Calculated properties

At the HSEsol level, Ba2CsKSb2 in P-6m2 ((2,2) superlattice) shows a computed band gap of 0.83 eV.
According to DFT (PBEsol), Hf2MnNi2 in Immm has a computed band gap of 0.00 eV.
At the r2SCAN+rVV10 level, Br2CaPbSe2Tl2 in R3m ((2,2) superlattice) shows a computed band gap of 0.96 eV.
According to HSE06+D3, a sheet of H2S2Sr (parallel-stacked bilayer, H on top of S) has a computed band gap of 4.87 eV.
At the hybrid DFT (HSE06) level, MgPd3 in Pmmn shows a computed band gap of 0.00 eV.
At the SG4 level, OTi2Zn in Cmcm shows a computed band gap of 0.00 eV.
In the lab, MgMoO4 (C2/m) shows a band gap of 4.97 eV (single crystal, optical absorption edge). According to DFT (PBEsol), wolframite-type magnesium molybdate in P2/c has a computed band gap of 2.53 eV.
At the r2SCAN+rVV10 level, a sheet of FeCl2 shows a computed band gap of 0.00 eV.